Calculated properties

| Formula | Symmetry | Case | measured | Theory | Remark | Calculated band gap [eV] |
|---|---|---|---|---|---|---|
| Pd$_{2}$Sn(10-10) slab | P-62m | thickness t = 12.8 Å | bulk Pd2Sn (C37, Pnma): band gap = 0 eV (a metal, no gap) | PBEsol | - | 0.00 |
| CdHgSe$_{2}$ | Cm | - | - | HSEsol | - | 0.54 |
| BiSbP$_{2}$S$_{2}$ | P1 | - | - | LDA | - | 0.65 |
| RbSiH3 | P21/m | (110) surface, 14.0 Å film | - | r2SCAN+D3(BJ) | - | 2.48 |
| ScNbO$_{4}$ | C2/m | - | ScNbO4 (P2/c): optical gap = 4.8 eV (from a fit with excitons, not a Tauc plot, at room temperature, by diffuse reflectance, on a powder) | MS-B86bl | - | 3.67 |
| hcp Al(10-11) slab | - | thickness t = 19.6 Å | bulk Al (Fm-3m): band gap = 0 eV (a metal, no gap) | HSEsol | - | 0.00 |
| Sc$_{3}$Ru$_{2}$NiSn$_{3}$ | - | (10-10) thin film, thickness: approx. 13 Å, indexing: ordered cell, substitution: Lu for outermost Sc | - | HISS+SOC | - | 0.00 |
| KTlCl2 | R3m | (11-20) surface, 10.8 Å film | - | PBEsol | - | 3.71 |
| HfTiN$_{2}$(11-20) slab | R-3m | thickness t = 9.3 Å | - | optB88-vdW | - | 0.00 |
| LaIn$_{2}$BiSe$_{4}$ | P2/m | - | - | GW (G₀W₀@r2SCAN) | - | 0.41 |
| InPd2SnBi | C2/m | - | - | SOGGA | - | 0.00 |
| Ba$_{4}$SbAs$_{3}$ | P1 | - | - | r²SCAN | doubtful: the gap is so narrow that the bands may be crossed or inverted | 0.12 |
| RhPt$_{2}$B(100) slab | Pmmn | thickness t = 6.9 Å | - | HSE12s | - | 0.00 |
| Mg2HgSeSTe | Cm, #8 | - | - | PBEsol | - | 0.26 |
| MoMn$_{2}$Al | - | (110) thin film, approx. thickness 8 Å, Sn instead of the outermost Al | - | LDA | - | 0.00 |
| BeTl2GeTe4 | I-42m | (001) surface, 6.5 Å film | - | HSEsol | - | 0.72 |